When AlB2-type HfB2 (under an applied pressure of 7.5 GPa) is calculated with PET-MAD-S 1.6 (machine-learned potential), the volume is 9 Å³/atom. Experimentally, HfB2 (P6/mmm) at ambient pressure has a volume of 9.90 Å³/atom (diffraction). We ran r²SCAN on WRuGe2 in Fm-3m and found that its bulk modulus B0 is 221 GPa. We ran r²SCAN on AlCoPtTi in P4mm, no. 99 and found that its ab-plane ρ × λ is 7.524 10⁻¹⁶ Ω m² and its ρλ along the c-axis is 35.16 10⁻¹⁶ Ω m². When NbSiAs in P4/nmm, no. 129 is calculated with GGA-PBEsol, the ρλ along the c-axis is 61.93 10⁻¹⁶ Ω m².